Calculated properties

Task: estimate the GGA-PBE result for rhombohedral lithium nickel oxide (under an applied pressure of 5 GPa).
Answer: a-axis length 2.867 Å, c-axis length 13.95 Å, crystal density 4.898 g/cc, nearest-neighbor distance averaged over all atoms 1.992 Å and ⟨d⟩ from the Li site to its 6 NNs 2.089 Å
Measurements on LiNiO2 (rhombohedral CsCl2I type, R-3m) at ambient pressure find a density of 4.81 g/cm³. Measurements on LiNiO2 (α-NaFeO2 type, R-3m) at ambient pressure find a = 2.877, c = 14.199 Å (powder, 2.0% Ni in Li layer, XRD Rietveld refinement).

Q: What does LDA give for Ge2SiN4 in Imma, no. 74 (+5.4% [001]/[100] shear strain)?
A: The computed bandgap is 1.98 eV.

Q: What does r²SCAN give for oldhamite (calcium sulfide) (under an applied pressure of 1.5 GPa)?
A: The a-axis length is 5.660 Å, the crystal density is 2.643 g/cc, the nearest-neighbor distance averaged over all atoms is 2.830 Å, the distance from sulfur to the closest atom in its first coordination shell is 2.830 Å, the longest center-to-vertex distance in the S coordination polyhedron is 2.830 Å and the ΔV/V is -2.297 %.
Experiment gives CaS (cubic, Fm-3m) at ambient pressure a = 5.69 Å. Experiment gives CaS (rock salt, Fm-3m) at ambient pressure a density of 2.602 g/cm³ (298 K, X-ray density).

Task: estimate the rSCAN result for NbTi in Pm-3m, no. 221.
Answer: volume per atom 17.3 A^3/atom

Task: estimate the PBE+D3(BJ) result for MoVS4 in P-6m2 (-3.6% biaxial strain in the (0001) plane).
Answer: net spin moment 0.09 μB per atom

Q: What does LDA give for ordered Ge0.125Si0.875 in R3m, no. 160 (+2% (0001) biaxial strain)?
A: The strain along the (0001) plane normal is -0.866 %.

Q: What does GGA-PBEsol give for Ba2ZnTeO6 in Fm-3m, no. 225 (-2% (001) biaxial strain)?
A: The strain energy is 6.104 meV atom⁻¹ and the mean in-plane stress σ_∥ (positive = tensile) is -3.763 GPa.

Task: estimate the r²SCAN result for Cd3SeTe2 in Imm2 (-1.5% biaxial strain in the (010) plane).
Answer: electron effective mass m* 0.09 mₑ

Task: estimate the r2SCAN+rVV10 result for Y4PSe3 in Pm-3m (on the lattice of Y4PTe3) (remark: doubtful).
Answer: density of states within about 0.2 eV of the Fermi energy 0.544 states/eV per atom

Q: What does PET-OMat-S (machine-learned potential) give for anatase titanium dioxide in I41/amd, no. 141 (-1% (110) biaxial strain)?
A: The volume per atom is 11.6 A^3/atom.
In the lab, unstrained TiO2 (I41/amd) shows a volume of 11.36 Å³/atom (diffraction).

Task: estimate the PBE+D3 result for tetragonal magnesium fluoride (-3% axial strain in the [100] direction).
Answer: volume per atom 11.1 A^3/atom
Measurements on unstrained MgF2 (P42/mnm) find a volume of 10.88 Å³/atom (diffraction).

Task: estimate the LDA result for Nb3MoRu5Co3 in Pmm2, no. 25 (+1% axial strain in the [001] direction).
Answer: volume per atom 13.5 A^3/atom

Q: What does r2SCAN+rVV10 give for CdPbSe2 in P4mm, no. 99 (under an applied pressure of 2 GPa)?
A: The a-axis length is 5.205 Å, the c-axis length is 3.831 Å, the crystal density is 7.640 g/cc, the nearest-neighbor distance averaged over all atoms is 2.760 Å, the distance from selenium to the closest atom in its first coordination shell is 2.671 Å and the longest center-to-vertex distance in the Se coordination polyhedron is 2.671 Å.

Task: estimate the r²SCAN result for TiCo2Hg in Fm-3m, no. 225 (remark: doubtful: the run may have ended in a false, metastable or unconverged electronic or spin state).
Answer: bulk modulus K 191 GPa

Task: estimate the MACE-MPA-0 (machine-learned potential) result for CrFeP2 in P-3m1, no. 164.
Answer: lowest zone-centre optic mode frequency (negative when imaginary) 185.4 1/cm

Q: What does SevenNet-l3i5+D3(BJ) (machine-learned potential) give for ordered Hf1.5Ti1.5N2O3 in Cm, no. 8 (-1.2% (001) biaxial strain)?
A: The volume per atom is 12.5 A^3/atom.

Task: estimate the PBE+U result for Fe6ZnO8 in Fm-3m, no. 225.
Answer: E_form -1.39 eV atom⁻¹

Task: estimate the GGA-PBE result for DyTlSeTe in R3m, no. 160.
Answer: ⟨v_F⟩ 0.723 10⁵ m/s and largest local spin magnetic moment μ_spin 4.717 μB

Q: What does GGA-PBE give for Cu2MnPbTe4 in I-42m, no. 121 (under an applied pressure of 4 GPa)?
A: The net spin moment is 0.45 μB per atom.

Q: What does GGA-PBE give for Ti2GaAl in P4/mmm (+1.5% uniaxial strain along [110])?
A: The ⟨ε_⊥⟩ is -0.453 %.

Task: estimate the r²SCAN result for InCu3O2 in R-3m, no. 166.
Answer: volume per atom 15.7 A^3/atom

Task: estimate the PBE+D3 result for Zn8S3Se3Te2 in P3m1.
Answer: hole effective mass (harmonic mean over directions) 0.309 mₑ

Task: estimate the GGA-PBEsol result for TiSi2O6 in C2 (-2.4% uniaxial strain along [010]) (remark: doubtful).
Answer: hole effective mass (harmonic mean over directions) 3.040 mₑ

Task: estimate the PW91 result for YAl2Si2 in P-3m1, no. 164 (+2.4% strain along [1-100], no Poisson relaxation).
Answer: density of states within about 0.2 eV of the Fermi energy 0.325 states/eV per atom